## TbCu4Au (F-43m)
PBEsol results
net magnetization: 1.00 Bohr magnetons per atom

## IrTiY2Si2 (P-4m2)
LDA results
net magnetization: 0.00 Bohr magnetons per atom

## Co2B (dicobalt boride) (I4/mcm)
BLYP results
net magnetization: 0.70 Bohr magnetons per atom
expt.: net moment = 0.54 μB/atom (at a low temperature, by magnetometry, on a single crystal)

## MoIr3Co2 (C2/m)
PBEsol results
net magnetization: 0.32 Bohr magnetons per atom

## VPbO3 (P2_1/m), AFM, alternating (010) planes
TM results
net magnetization: 0.00 Bohr magnetons per atom

## Ir7CoPd4 (C2)
HSE06 results
net magnetization: 0.25 Bohr magnetons per atom

## Co3Rh (P-6m2), in the FeCo3 lattice
rVV10 results
net magnetization: 1.35 Bohr magnetons per atom

## Co6BPb2 (P-62m)
PBEsol results
net magnetization: 0.75 Bohr magnetons per atom

## CuAuPt4Co2 (P4mm)
PBEsol results
net magnetization: 0.62 Bohr magnetons per atom

## NbFe2 (Fd-3m), on the lattice of LuFe2
WC results
net magnetization: 0.96 Bohr magnetons per atom

## FeLuC2 (P4/nmm)
rVV10 results
net magnetization: 0.23 Bohr magnetons per atom

## Ni2PdPtMn2 (P4/mmm)
LDA results
net magnetization: 1.31 Bohr magnetons per atom

## Ni2UGe2 (I4/mmm), biaxial ε_∥ = +1%, (100) plane
SCAN+rVV10 results
net magnetization: 0.00 Bohr magnetons per atom

## NiSn2F6 (P-3), AFM, alternating (10-10) planes
HSE06 results
net magnetization: 0.00 Bohr magnetons per atom

## Co2AgNi5 (P2), +1.5% biaxial strain in the (001) plane
PBEsol results
net magnetization: 0.78 Bohr magnetons per atom

## Cd2ZnTi (P4/mmm), in the TiZnIn2 lattice
LDA (VWN) results
net magnetization: 0.00 Bohr magnetons per atom